compound & symmetry & system & functional & result & measured \\
\hline
NaCuH2S2 & Pm & - & SCAN & hole effective mass m_h* harmonically averaged over directions 0.676 mₑ & - \\
Cu4P3S4 & P-1 & ε_biax = -1.6% in the (001) plane & DFT-PBEsol & strain-induced change in total energy 3.103 meV per atom; average in-plane stress (tensile positive) -1.663 GPa & - \\
BaIn2O4 & R-3m & - & HSE06+D3 & calculated band-gap energy 2.39 eV & BaIn2O4 (monoclinic, P21/c): band gap 2.8 eV (powder, diffuse reflectance) \\
GeH2ClI & Pna21 & at 8 GPa & vdW-DF-cx & calculated smallest direct gap 2.994 eV & - \\